Simulation summary

delafossite PdCoO<sub>2</sub>
functional: HSE06
volume: 10.2 A^3/atom

GaCu3 (Pm-3m)
functional: HSEsol
remark: without LO-TO splitting
highest Γ-point phonon frequency: 230 cm⁻¹

Rh3Al (P4/mbm), on the lattice of Pd3Al
functional: vdW-DF3-opt2
density of electronic states g(E) within roughly 0.4 eV on either side of the Fermi level: 1.009 states/eV per atom

Mn<sub>2</sub>SrBa<sub>2</sub>O<sub>8</sub> (R-3m), -1.5% biaxial strain in the (0001) plane
functional: r²SCAN+rVV10
net magnetic moment μ: 0.31 μB per atom

Sc<sub>4</sub>SSe<sub>5</sub> (C2/m)
functional: PET-MAD-S 1.6 (machine-learned potential)
remark: without LO-TO splitting
highest Γ-point phonon frequency: 316 cm⁻¹

RhKRb<sub>2</sub>F<sub>6</sub> (Fm-3m)
functional: HSE06
computed lowest direct bandgap: 4.730 eV

Al<sub>2</sub>CaBa<sub>2</sub>As<sub>4</sub> (C2/m)
functional: PBEsol
remark: without LO-TO splitting
highest Γ-point phonon frequency: 371 cm⁻¹

CsBiS2 (R3m)
functional: PBEsol
conduction-band effective mass: 0.22 m₀

WC-type NbN (P-6m2), -3% uniaxial strain along [11-20]
functional: PET-OMat-S (machine-learned potential)
remark: without LO-TO splitting
highest Γ-point phonon frequency: 546 cm⁻¹

Be<sub>2</sub>FrBO<sub>3</sub>F<sub>2</sub> (R32)
functional: LDA+SOC
volume: 13.2 A^3/atom

As<sub>2</sub>Se<sub>3</sub> (C2/m)
functional: LDA
computed band-gap energy: 0.48 eV
expt.: As2Se3 (amorphous): optical gap 1.8 eV (300 K, optical absorption)

FeMn<sub>2</sub>Si (P4/mmm), on the lattice of Mn2FeZn
functional: HSE06
remark: doubtful: it relaxed to a cell whose proportions differ from the given one's by over 8%
computed band-gap energy: 0.00 eV

CdZnSSe (P3m1), -2.4% biaxial strain in the (0001) plane
functional: LDA
volume: 21.9 A^3/atom

tetragonal TiPbO<sub>3</sub>, +2.25% shear strain between [001] and [100]
functional: PBEsol
lowest optical phonon frequency at Γ (imaginary shown as negative): 94.39 cm⁻¹
one-third of the trace of the high-frequency dielectric tensor: 6.983
zero-frequency electronic refractive index (directional average): 2.643
expt.: unstrained TiPbO3 (P4mm): electronic permittivity 6.25, refractive index 2.668 (ceramic, at 633 nm, 300 K, ellipsometry)

ZrNiAl-type AlPdY
functional: PBEsol
density ρ: 6.357 g/cm3
mean nearest-neighbor separation: 2.753 angstrom
⟨d<sub>NN</sub>⟩ (Pd site, 9-fold coordination): 2.823 angstrom

Mo<sub>3</sub>V (Immm)
functional: LDA
volume: 14.5 A^3/atom

Ni<sub>3</sub>Zn<sub>2</sub>As (R-3m)
functional: r²SCAN
formation energy: -0.16 eV atom⁻¹

hexagonal MoP
functional: LDA
remark: without LO-TO splitting
highest Γ-point phonon frequency: 416 cm⁻¹
expt.: highest zone-centre phonon 409 cm⁻¹ (single crystal, Raman at room temperature)

GaMgAsO (Pca2<sub>1</sub>)
functional: PBEsol
remark: doubtful
one-third of the trace of the high-frequency dielectric tensor: 8.818
zero-frequency electronic refractive index (directional average): 2.970

AgAuZr<sub>2</sub> (Pmm2)
functional: r²SCAN+rVV10
density of electronic states g(E) within roughly 0.2 eV on either side of the Fermi level: 0.936 states/eV per atom
Fermi velocity averaged over the Fermi surface: 3.604 10⁵ m/s

AlB2-type HfB<sub>2</sub>, +1% uniaxial strain along [1-100]
functional: rSCAN
volume: 9.9 A^3/atom
expt.: unstrained HfB2 (P6/mmm): volume 9.90 Å³/atom (diffraction)

BiCa<sub>4</sub>Au<sub>4</sub>Sb<sub>3</sub> (P-43m)
functional: HSE06
density of electronic states g(E) within roughly 0.4 eV on either side of the Fermi level: 0.042 states/eV per atom
Hill shear modulus: 30.46 GPa
Young's modulus E in the Hill approximation: 78.29 GPa
ω<sub>max</sub>(Γ) of the simulation cell: 202.8 cm⁻¹
mixing enthalpy with respect to F-43m AuCaBi and F-43m AuCaSb: 1.942 meV/atom
Poisson's ratio (Hill): 0.285

CsCl-type CoTi, +6.75% shear strain between [001] and [110]
functional: r²SCAN+SOC
density of electronic states g(E) within roughly 0.2 eV on either side of the Fermi level: 0.622 states/eV per atom
highest spin moment of any atom: 1.351 μB
maximum absolute site-resolved orbital moment m<sub>orb</sub>: 0.038 μB

Ta5V (Cmmm), +2.25% biaxial strain in the (010) plane
functional: PBEsol
computed band-gap energy: 0.00 eV